First-principles data

| Compound | Space group | Case | Functional | Remark | Result | experimental value |
|---|---|---|---|---|---|---|
| Nb3CaBa2O9 | P-3m1 | - | DFT (r2SCAN) | - | volume 13.4 Å³/atom | - |
| rubidium tetrafluoroaurate | P4/mmm | at 5 GPa | DFT (r2SCAN) | - | a-axis length 4.156 Å; length of lattice vector c 6.163 Å; ρ 5.590 g/cm^3; average nearest-neighbor distance 2.199 Å; distance from gold to the furthest atom in its first coordination sphere 2.078 Å; volumetric strain -7.824 % | RbAuF4 (KBrF4 type, I4/mcm) at ambient pressure: density 5.25 g/cm³ (powder, X-ray density) |
| Bi2AsSe2 | C2/m | at 2 GPa | HSE06+D3(BJ) | - | calculated VBM–CBM gap 0.28 eV | - |
| AuZnSb | P63mc | -3% biaxial strain in the (0001) plane | PET-OMat-S (machine-learned potential) | - | volume 21.6 Å³/atom | - |
| MnCo3Al2 | P-3m1 | +3% uniaxial strain along [0001] | AM05 | - | net magnetic moment μ 0.68 μB/atom | - |
| Ni4Mo5 | I4/mmm | - | vdW-DF3-opt1 | - | near-Fermi-level density of states (DOS, window half-width ≈ 0.2 eV) 0.891 states/eV per atom | - |
| ZnCd5SSe5 | P3m1 | -3% biaxial strain in the (0001) plane | DFT-PBEsol | - | volume 25.6 Å³/atom | - |
| CdCa2O3 | Immm | - | DFT-PBEsol | - | static dielectric constant 16.6 | - |
| SnCaSrP2 | Cmc21 | on the lattice of SrCaZnP2 | DFT (r2SCAN) | doubtful: the gap is so narrow that the bands may be crossed or inverted | calculated direct band gap 0.438 eV | - |
| RuWO5 | C2/c | - | DFT (r2SCAN) | - | near-Fermi-level density of states (DOS, window half-width ≈ 0.4 eV) 0.519 states/eV per atom | - |
| ordered PtNiGe1.5Si0.5 | Pm | - | DFT (LDA) | doubtful: it includes the strain energy of another functional's geometry | ΔHf -0.49 eV per atom | - |
| SnTiBa2O6 | Fm-3m | - | r2SCAN+rVV10 | - | ΔHf -3.03 eV per atom | - |
| LaNaSi2O6 | P4/mmm | - | DFT (r2SCAN) | - | ΔHf -2.98 eV per atom | - |
| C5H10N2O7P2 | P-1 | at 4 GPa | rVV10 | - | volume 8.1 Å³/atom | C5H10N2O7P2 (P-1) at ambient pressure: volume 9.14 Å³/atom (298 K, diffraction) |
| Pb2Cr | P6222 | - | TASK | - | near-Fermi-level density of states (DOS, window half-width ≈ 0.2 eV) 0.437 states/eV per atom; spin polarization P close to the Fermi level 14.20 %; maximum site-projected spin moment 4.374 μ_B | - |
| Ag2ZnCl4 | Aem2 | - | DFT-PBEsol | - | conduction-band effective mass 0.35 m_0 | - |